* Ba2TiMnSe6 (P-3m1), +2.25% biaxial strain in the (0001) plane, other dimensions held: r²SCAN (remark: not the ground state; without LO-TO splitting) maximum zone-center phonon frequency (no LO-TO splitting) 296 cm-1
* Br3Cd (No. 5): HSE06 (remark: without LO-TO splitting) maximum zone-center phonon frequency (no LO-TO splitting) 195 cm-1
* Co3Cu2Ge (Cmmm): PBEsol (remark: without LO-TO splitting) maximum zone-center phonon frequency (no LO-TO splitting) 291 cm-1
* Co4NbTa4W2Zr (No. 38), +1.5% biaxial strain in (001), no Poisson relaxation: PET-OMAD-S (machine-learned potential) (remark: without LO-TO splitting) maximum zone-center phonon frequency (no LO-TO splitting) 282 cm-1
* ordered Ta0.5Nb0.5WMo4 (No. 2), biaxial ε∥ = +2.4%, (100) plane: r²SCAN (remark: without LO-TO splitting) maximum zone-center phonon frequency (no LO-TO splitting) 271 cm-1
* ordered Cd0.2Zn0.8S0.4Te0.6 (No. 160), biaxial ε∥ = +1.6%, (10-10) plane: HSE06 (remark: without LO-TO splitting) maximum zone-center phonon frequency (no LO-TO splitting) 313 cm-1
* ordered Hf0.5Ti0.5PtW (No. 44), in the unit cell of HfTiNi2W2: PBEsol (remark: without LO-TO splitting) maximum zone-center phonon frequency (no LO-TO splitting) 335 cm-1
* ordered In0.6Al0.4As (No. 160), under uniaxial strain of +4.5% in the [0001] direction: PBEsol (remark: without LO-TO splitting) maximum zone-center phonon frequency (no LO-TO splitting) 337 cm-1
* NbTiMo4 (Cmmm): SevenNet-l3i5 (machine-learned potential) (remark: without LO-TO splitting) maximum zone-center phonon frequency (no LO-TO splitting) 236 cm-1
* Al2In3Zr3 (No. 189): SevenNet-l3i5 (machine-learned potential) (remark: doubtful: it relaxed to a cell whose proportions differ from the given one's by over 8%; without LO-TO splitting) maximum zone-center phonon frequency (no LO-TO splitting) 288 cm-1
* CuAu-type copper indium disulfide: PET-OMat-S (machine-learned potential) (remark: without LO-TO splitting) maximum zone-center phonon frequency (no LO-TO splitting) 289 cm-1 [experiment: CuInS2 (I-42d): highest zone-centre phonon = 328 cm⁻¹ (infrared spectroscopy)]
* InGeSbS (P3m1): rev-vdW-DF2 (remark: without LO-TO splitting) maximum zone-center phonon frequency (no LO-TO splitting) 251 cm-1
* Tl4AsBi3 (P-43m): SevenNet-0 (machine-learned potential) (remark: without LO-TO splitting) maximum zone-center phonon frequency (no LO-TO splitting) 155 cm-1
* Pd3S2Sn2 (No. 166): PBEsol (remark: without LO-TO splitting) maximum zone-center phonon frequency (no LO-TO splitting) 342 cm-1
* AgGa3As2Te2 (P-4m2): HSE06 (remark: without LO-TO splitting) maximum zone-center phonon frequency (no LO-TO splitting) 262 cm-1
* AlSe (R-3m), on the lattice of AlTe: LDA (remark: without LO-TO splitting) maximum zone-center phonon frequency (no LO-TO splitting) 423 cm-1
* L12 Ag3In, +1.12% [001]/[110] shear strain: PBEsol (remark: without LO-TO splitting) maximum zone-center phonon frequency (no LO-TO splitting) 158 cm-1
* Ga2La3Zn (No. 123): PET-MAD-S 1.6 (machine-learned potential) (remark: without LO-TO splitting) maximum zone-center phonon frequency (no LO-TO splitting) 124 cm-1
* InO2Ti4Zn (No. 187): r²SCAN (remark: without LO-TO splitting) maximum zone-center phonon frequency (no LO-TO splitting) 467 cm-1
* GeRb2S4Zn (No. 121): PBEsol (remark: without LO-TO splitting) maximum zone-center phonon frequency (no LO-TO splitting) 385 cm-1
* yttrium orthochromite (No. 167): PBEsol (remark: not the ground state; without LO-TO splitting) maximum zone-center phonon frequency (no LO-TO splitting) 704 cm-1
* Lu4O (Pm-3m): PBEsol (remark: without LO-TO splitting) maximum zone-center phonon frequency (no LO-TO splitting) 295 cm-1
* ordered Cs1.5Rb0.5LiP (No. 6), uniaxial strain ∥ [100]: +3%, transverse dimensions constant: PBEsol (remark: without LO-TO splitting) maximum zone-center phonon frequency (no LO-TO splitting) 490 cm-1
* AgGa2LiTe4 (No. 82): PBEsol (remark: without LO-TO splitting) maximum zone-center phonon frequency (no LO-TO splitting) 328 cm-1